Simulation summary

| Crystal | Symmetry | Case | Functional | Remark | Result | measured |
|---|---|---|---|---|---|---|
| VAlSe₂Te₂ | - | two-dimensional crystal | HSEsol | doubtful: this k-mesh is coarse for a metal | work function 5.45 eV | - |
| trigonal AlCuRh | P3m1 | at 9 GPa | DFT-r2SCAN | - | lowest optical phonon at the zone centre (negative if imaginary) 108.8 cm⁻¹ | - |
| rock-salt NaF | Fm3̄m | - | RPBE | - | volume 14.2 Å³/atom | volume = 12.44 Å³/atom (303 K, diffraction) |
| Hg2ZnTe3 | C2 | +1% biaxial strain in the (001) plane | Stillinger-Weber (force field) | doubtful: it relaxed to a cell whose proportions differ from the given one's by over 8% | volume 29.5 Å³/atom | - |